Computed values

| compound | space group | system | functional | remark | result | experimental value |
|---|---|---|---|---|---|---|
| tetragonal Co3Ni5 | P4/mmm | lattice fixed to that of Co3Cu5 | GGA-PBEsol | - | DOS near E_F (about ±0.2 eV) 1.067 states/eV per atom; spin polarisation of the electronic states near the Fermi level -70.04 %; max. atomic spin moment m_s 1.752 μ_B; μ_orb of the most magnetic element 0.085 μ_B | - |
| NaBi | P63/mmc | - | r²SCAN | doubtful | DOS near E_F (about ±0.2 eV) 0.457 states/eV per atom | - |
| orthorhombic Ti3Nb3Ge4 | Amm2 | (001) biaxial strain, ε = +2% | BEEF-vdW | - | DOS near E_F (about ±0.2 eV) 0.424 states/eV per atom; elastic strain energy 10.58 meV atom⁻¹; mean in-plane normal stress in the tension-positive convention 5.105 GPa | - |
| tetragonal copper germanide | I4/mmm | - | vdW-DF-cx | - | DOS near E_F (about ±0.2 eV) 0.266 states/eV per atom; avg. Fermi velocity v_F 8.424 10⁵ m/s | - |
| trigonal SnTaMoS6 | P3m1 | 4.5 GPa | MS-B86bl | - | DOS near E_F (about ±0.2 eV) 0.313 states/eV per atom | - |
| cubic ZrGa6 | Fm-3m | - | MS2 | - | DOS near E_F (about ±0.2 eV) 0.453 states/eV per atom | - |
| trigonal Mg2Ti4CN | P-3m1 | - | HSE | - | DOS near E_F (about ±0.2 eV) 0.404 states/eV per atom | - |
| tetragonal Ru3Ni | I4/mmm | 2 GPa | r²SCAN | - | DOS near E_F (about ±0.2 eV) 1.319 states/eV per atom; avg. Fermi velocity v_F 3.434 10⁵ m/s | - |
| tetragonal SrCu4Ge3 | P4/mmm | lattice fixed to that of SrAg4Ge3 | r²SCAN | - | DOS near E_F (about ±0.2 eV) 0.448 states/eV per atom | - |
| tetragonal TiPd2 | I4/mmm | 20 GPa | GGA-PBEsol | - | DOS near E_F (about ±0.2 eV) 0.623 states/eV per atom; avg. Fermi velocity v_F 3.609 10⁵ m/s | - |
| cubic ScOs2 | Fd-3m | lattice fixed to that of NpOs2 | GGA-PBEsol | - | DOS near E_F (about ±0.2 eV) 1.042 states/eV per atom; G_VRH 37.47 GPa; VRH-averaged elastic modulus E 105.8 GPa; second-order elastic constant C11 216.2 GPa; second-order elastic constant C12 191.1 GPa; second-order elastic constant C44 74.85 GPa | - |
| orthorhombic Ca2CoZn2 | Immm | lattice fixed to that of Ca2PdZn2 | LDA | - | DOS near E_F (about ±0.2 eV) 0.800 states/eV per atom; max. atomic spin moment m_s 0.031 μ_B | - |
| cubic Zr6CuSn | Pm-3 | +2% [111] uniaxial strain | r²SCAN | - | DOS near E_F (about ±0.2 eV) 0.694 states/eV per atom; elastic strain energy 3.095 meV atom⁻¹; tension-positive uniaxial stress 2.359 GPa | - |
| monoclinic AuGaSe2 | C2/m | lattice fixed to that of AuAlSe2 | GGA-PBEsol | - | DOS near E_F (about ±0.2 eV) 0.064 states/eV per atom | - |
| rhombohedral HfPd4Al3 | R-3m | - | MS-B86bl | - | DOS near E_F (about ±0.2 eV) 0.458 states/eV per atom | - |
| trigonal ZrHfSnTe6 | P3m1 | - | BEEF-vdW | - | DOS near E_F (about ±0.2 eV) 0.296 states/eV per atom; G_VRH 10.76 GPa; VRH-averaged elastic modulus E 26.67 GPa; second-order elastic constant C11 58.99 GPa; second-order elastic constant C12 17.51 GPa; second-order elastic constant C13 4.60 GPa | - |
| orthorhombic Ta3VCo2 | Fmm2 | +1% [001] uniaxial strain | optPBE-vdW | - | DOS near E_F (about ±0.2 eV) 0.957 states/eV per atom; elastic strain energy 0.796 meV atom⁻¹; tension-positive uniaxial stress 1.719 GPa | - |
| ScAs | Pm-3m | on the lattice of ScSb | WC | - | DOS near E_F (about ±0.2 eV) 0.895 states/eV per atom | - |
| orthorhombic ZrCoNi | Cmcm | lattice fixed to that of TaCoNi | r²SCAN | - | DOS near E_F (about ±0.2 eV) 0.730 states/eV per atom; G_VRH 72.09 GPa; VRH-averaged elastic modulus E 198.1 GPa; Poisson's ratio ν_H in the Hill approximation 0.374; polycrystalline longitudinal sound velocity 6.281 km/s; S-wave velocity of the polycrystalline material 2.818 km/s | - |
| hexagonal Co3Mn | P-6m2 | - | GGA-PBEsol | doubtful | DOS near E_F (about ±0.2 eV) 1.384 states/eV per atom; avg. Fermi velocity v_F 2.664 10⁵ m/s; spin polarisation of the electronic states near the Fermi level 6.36 %; max. atomic spin moment m_s 1.433 μ_B; spin-orbit-induced magnetic anisotropy energy (positive for an easy axis) 0.021 meV atom⁻¹; MAE density (easy axis if positive) 0.337 MJ/m³ | Co0.75Mn0.25 (alloy, Fm-3m): ordered moment = 0.6 μB (for Co, average moment) |
| orthorhombic Ni3AgCuGa3 | Pmm2 | 4 GPa | r²SCAN | - | DOS near E_F (about ±0.2 eV) 0.453 states/eV per atom | - |
| tetragonal Ti3Ga | I4/mmm | (001) biaxial strain, ε = +1% | LDA | - | DOS near E_F (about ±0.2 eV) 0.983 states/eV per atom; avg. Fermi velocity v_F 2.453 10⁵ m/s | - |
| LaNiGa3 | I4mm | - | LDA | - | DOS near E_F (about ±0.2 eV) 0.504 states/eV per atom | - |
| VWGe4 | C2/m | -1.6% biaxial strain in the (100) plane | GGA-PBEsol | - | DOS near E_F (about ±0.2 eV) 0.367 states/eV per atom; elastic strain energy 9.199 meV atom⁻¹; mean in-plane normal stress in the tension-positive convention -6.350 GPa | - |
| Fe2Au6Li | C2/m | - | r2SCAN+SOC | - | DOS near E_F (about ±0.2 eV) 0.528 states/eV per atom; max. atomic spin moment m_s 3.284 μ_B; maximum absolute site-resolved orbital moment m_orb 0.026 μ_B | - |
| ScPd3B | Pm-3m | - | HSE | - | DOS near E_F (about ±0.2 eV) 0.522 states/eV per atom; second-order elastic constant C11 247.8 GPa; second-order elastic constant C12 123.4 GPa; second-order elastic constant C44 -3.86 GPa | - |
| cubic CoIr3 | Pm-3m | (001) biaxial strain, ε = +2.4% | GGA-PBEsol | - | DOS near E_F (about ±0.2 eV) 1.499 states/eV per atom; avg. Fermi velocity v_F 3.822 10⁵ m/s; elastic strain energy 26.96 meV atom⁻¹; mean in-plane normal stress in the tension-positive convention 13.05 GPa | - |
| rhombohedral Sr2PdAl | R3m | - | r²SCAN | - | DOS near E_F (about ±0.2 eV) 0.788 states/eV per atom; avg. Fermi velocity v_F 4.272 10⁵ m/s; G_VRH 6.76 GPa; VRH-averaged elastic modulus E 18.54 GPa; second-order elastic constant C11 44.23 GPa; second-order elastic constant C12 29.26 GPa | - |
| CoVO4 | Cmmm | +1% biaxial strain in the (100) plane | GGA-PBEsol | - | DOS near E_F (about ±0.2 eV) 0.527 states/eV per atom; elastic strain energy 3.325 meV atom⁻¹; mean in-plane normal stress in the tension-positive convention 6.038 GPa | - |
| orthorhombic RhIn3 | Cmcm | 4 GPa | GGA-PBEsol | - | DOS near E_F (about ±0.2 eV) 0.333 states/eV per atom; enthalpy with the P42/mnm phase taken as zero -9.79 meV atom⁻¹ | - |
| D022-TiNi3 | - | - | TM | - | DOS near E_F (about ±0.2 eV) 0.770 states/eV per atom; avg. Fermi velocity v_F 2.258 10⁵ m/s | - |
| Au2AgCo2Zn2 | C2/m | - | PBEsol+SOC | - | DOS near E_F (about ±0.2 eV) 0.809 states/eV per atom; max. atomic spin moment m_s 1.531 μ_B; maximum absolute site-resolved orbital moment m_orb 0.106 μ_B | - |